Mn$_2$SnS$_4$ (space group Cmmm, orthorhombic), -2.4% biaxial strain in the (001) plane
functional: DFT-PBEsol
longest distance from S to its first shell of neighbours: 2.560 Å
strain normal to the (001) plane: 1.373 %

Li$_2$VNbO$_6$ (space group Fm-3m, cubic)
functional: DFT (r2SCAN)
density: 3.810 g/cm³
mean distance to the nearest neighbour: 2.031 Å
lattice constant a: 7.620 Å
mean distance from the V site to its 6 nearest neighbours: 1.851 Å

tetragonal barium metatitanate (space group P4mm, tetragonal)
functional: DFT-PBEsol
remark: doubtful: it includes the strain energy of another functional's geometry
energy of formation: -3.18 eV/atom
expt.: formation enthalpy = -1659.8 kJ/mol (298 K)

ordered TaWSe$_{3.5}$Te$_{0.5}$ (space group P1, triclinic)
functional: PBE+D3(BJ)
remark: doubtful: it relaxed to a cell whose proportions differ from the given one's by over 8%
volume: 21.1 Å³/atom

MoSe2, sheet, +2.25% biaxial strain in its plane
functional: GFN1-xTB (tight binding)
hole mass (harmonic mean over directions): 1.637 m_e
energy relative to the unstrained cell: 9.446 meV/atom
mean in-plane stress, positive in tension: 1.981 N/m

RuRhAl2 (space group P2/m), P4/mmm order
functional: DFT-PBE
volume: 13.6 Å³/atom

NbW3S8 (space group Imm2), -3% biaxial strain in the (010) plane
functional: DFT (r2SCAN)
calculated band gap: 0.00 eV

CoCu$_3$Al$_5$ (space group P2/m, monoclinic)
functional: EAM (force field)
shear modulus (Hill average): 23.10 GPa
Young's modulus (Hill average): 64.00 GPa
Poisson's ratio (Hill average): 0.386
longitudinal speed of sound in a polycrystal: 5.402 km/s
transverse speed of sound in a polycrystal: 2.332 km/s
elastic Debye temperature: 306.9 K

ordered Ge$_{2.5}$Si$_{0.5}$N$_4$ (space group R-3m, rhombohedral), -3% biaxial strain in the (0001) plane
functional: DFT-PBE
mean electron mass: 0.39 m_e

KYAg$_8$ (space group C2/m, monoclinic), -4.5% biaxial strain in the (001) plane, other dimensions held
functional: DFT-PBEsol
density of states within about 0.2 eV of the Fermi level: 0.354 states/eV per atom

BaFe$_2$S$_4$ (space group P6$_3$22, hexagonal), -2% uniaxial strain along [11-20]
functional: DFT-PBEsol
volume: 24.4 Å³/atom

Ag$_2$SiO$_3$ (silver metasilicate) (space group Cmcm, orthorhombic)
functional: MACE-MPA-0 (machine-learned potential)
volume: 15.3 Å³/atom
expt.: Ag2SiO3 (P212121): volume = 13.35 Å³/atom (diffraction)

ScAlSi$_2$O$_7$ (space group C2, monoclinic)
functional: PBE0
calculated band gap: 7.48 eV

Ta$_3$Si$_5$ (space group P4/mmm, tetragonal)
functional: PET-OMat-S (machine-learned potential)
energy of formation: 0.06 eV/atom

SrPbTi2O6 (space group P4/mmm), -3% biaxial strain in the (001) plane, other dimensions held
functional: MACE-MPA-0 (machine-learned potential)
energy relative to the unstrained cell: 31.70 meV/atom
mean in-plane stress, positive in tension: -14.83 GPa

WSSe (space group P-3m1), -1.5% uniaxial strain along [11-20]
functional: GW (G0W0@PBE)
calculated band gap: 1.13 eV
expt.: WSSe (P3m1): optical gap = 1.89 eV (film, 1 layer, 4 K, reflectance contrast and photoluminescence)

Hf3TiO8 (space group Cmmm)
functional: DFT-PBEsol
remark: doubtful: it includes the strain energy of another functional's geometry
energy of formation: -3.42 eV/atom

TaVS$_5$ (space group I4mm, tetragonal)
functional: DFT-PBE
volume: 31.9 Å³/atom

ordered AlAs$_{0.875}$P$_{0.125}$ (space group Pmm2, orthorhombic)
functional: PET-OMat-S (machine-learned potential)
elastic Debye temperature: 396.7 K

TaMoSSe3 (space group P3m1), +0.5% biaxial strain in the (0001) plane
functional: PBE+D3(BJ)
strain normal to the (0001) plane: -0.160 %

Bi$_2$Sb$_2$P$_3$I$_3$ (space group Cm, monoclinic), -0.5% biaxial strain in the (001) plane
functional: PBE+D3(BJ)
longest distance from Bi to its first shell of neighbours: 2.676 Å
strain normal to the (001) plane: 0.576 %

Sc3Al2N5 (space group R-3m)
functional: DFT-PBE
hole mass (harmonic mean over directions): 0.420 m_e

Hf2MoCN2 (space group P3m1), -1.5% (0001) biaxial strain
functional: DFT-PBE
volume: 11.2 Å³/atom

PdNiGe2 (space group P21/m), +3% biaxial strain in the (001) plane
functional: PET-OMAD-S (machine-learned potential)
energy relative to the unstrained cell: 13.79 meV/atom
mean in-plane stress, positive in tension: 4.891 GPa